First-principles data

compound	symmetry	system	theory	remark	result	observed
AuScS2	P3m1, #156	-	DFT (PBEsol)	-	softest optical mode frequency at q = 0 (negative if unstable) -50.60 cm^-1	-
Sc6BiAs2Se3	C2/m	-	hybrid DFT (HSE06)	without LO-TO splitting	highest optical phonon frequency at Γ 296 cm^-1	-
Ga3Sb2	P-3m1, #164	-	rev-vdW-DF2	doubtful: it includes the strain energy of another functional's geometry	formation enthalpy 0.04 eV atom⁻¹	-
Pt5V	Cmmm, #65	-	DFT (r2SCAN)	-	net magnetic moment μ 0.21 μ_B/atom	-
PtZnCaGe2	I-4m2, #119	-	DFT (PBEsol)	doubtful: the cell is unstable against strain in DFT	G_Hill 17.12 GPa; aggregate Young's modulus Y (VRH) 48.36 GPa; elastic tensor component C11 138.1 GPa; elastic tensor component C12 44.05 GPa; elastic tensor component C13 78.41 GPa; elastic tensor component C33 167.9 GPa	-
GeS2	I-42d	+1.2% uniaxial strain along [110]	HLE16	-	calculated band gap Eg 3.04 eV	unstrained GeS2 (phase not stated): band gap = 3.4 eV
wurtzite BP	-	biaxially strained by -3% in the (0001) plane, cell otherwise fixed	DFT (PBEsol)	-	energy relative to the unstrained structure 33.12 meV per atom; average of the two in-plane principal stresses (tension taken as positive) -16.24 GPa	-
Fe2MnGe3	Cmmm, #65	-	MS1	-	net magnetic moment μ 0.87 μ_B/atom	-
SnGaMg6	P4/mmm, #123	-	DFT (r2SCAN)	-	formation enthalpy -0.11 eV atom⁻¹	-
Sc5In3N8	Immm	-	PET-OMAD-S (machine-learned potential)	-	volume per atom 11.7 Å^3/atom	-
orthorhombic SiSe2	Ibam	at 0.5 GPa	r²SCAN+D3(BJ)	without LO-TO splitting	highest optical phonon frequency at Γ 509 cm^-1	SiSe2 (bulk chain structure of edge-sharing tetrahedra, Ibam) at ambient pressure: highest zone-centre phonon = 515 cm⁻¹ (Raman)
PbSn3La4O4	I4mm, #107	-	BEEF-vdW	-	calculated band gap Eg 0.00 eV	-
Ga2AlP3	C222	on the lattice of Ga2AlAs3	optB86b-vdW	-	calculated band gap Eg 1.24 eV	-
HfZr3O8	Pm	-	HSE06+BSE	-	n at 589 nm including e–h interaction 2.431	-
Sc2TaC2	C2/c	-	DFT (r2SCAN)	-	mass density 6.725 g/cc; mean distance to the closest neighbouring atom 2.179 Å; unit-cell edge length a 5.586 Å; lattice parameter b 9.774 Å; c-axis length 5.602 Å; angle between the a and c axes of the conventional cell 107.8 degrees	-
WRu	P42/mmc	-	DFT (PBEsol)	-	average DOS within approximately ±0.2 eV of the Fermi level 1.242 states/eV per atom	-